DFT results

We ran AM05 on GaCu3 (space group Pm-3m, #221) and found that its V/N is 12.0 Å³ per atom.
We ran MEAM (force field) on Ni3Fe5Mn2 (space group P2/m, #10) and found that its V/N is 11.7 Å³ per atom.
We ran MACE-MPA-0 (machine-learned potential) on Sn4PdPtBa2 (space group Amm2, #38) and found that its V/N is 28.1 Å³ per atom.
When PbSn4 (space group P-3m1, #164) is calculated with WC, the V/N is 28.1 Å³ per atom.
When Al2GeSe (space group I-42d, #122) is calculated with r2SCAN+D3(BJ), the V/N is 23.5 Å³ per atom.
We ran rVV10 on C7BrF4N (space group Pna21, #33) (P = 3 GPa) and found that its V/N is 12.1 Å³ per atom. Measurements on C7BrF4N (Pna21) at ambient pressure find a volume of 14.34 Å³/atom (180 K, diffraction).
We ran WC on V2MnS2Se2 (space group C2/m, #12) (parallel spins) (remark: doubtful) and found that its V/N is 16.7 Å³ per atom.
When ordered Ga0.5Al0.5Se0.875S0.125 (space group P3m1, #156) (+1.5% (0001) biaxial strain) is calculated with HSE06+D3, the V/N is 25.3 Å³ per atom.
When ordered Ta0.5Nb0.5Ir5 (space group C2/m, #12) is calculated with DFT-r2SCAN, the V/N is 14.7 Å³ per atom.
When Al3In4Sb7 (space group R3m, #160) (R3m atomic arrangement with 43% mixed pairs) is calculated with DFT-r2SCAN, the V/N is 32.7 Å³ per atom.
When Ba3SiS4O (space group R3m) (at 2 GPa) is calculated with PBEsol+SOC, the V/N is 25.8 Å³ per atom.
When V2Se3SH2 (space group Cm, #8) is calculated with rev-vdW-DF2, the V/N is 14.6 Å³ per atom.
We ran DFT (LDA) on PbNi5Ge (space group P4/mmm, #123) and found that its V/N is 12.6 Å³ per atom.
We ran DFT-HSE06 on germanium selenide (space group P63/mmc, #194) (-2.4% (10-10) biaxial strain) and found that its V/N is 21.9 Å³ per atom. When unstrained GeSe (Pnma) is measured, the volume is 22.57 Å³/atom (diffraction).
We ran rev-vdW-DF2 on Br (space group I4/m) and found that its V/N is 35.5 Å³ per atom. In the lab, Br (Cmce) shows a volume of 32.25 Å³/atom (80 K, diffraction).
When In3Pt4Y2 (space group P-3m1, #164) is calculated with PET-OMat-S (machine-learned potential), the V/N is 20.8 Å³ per atom.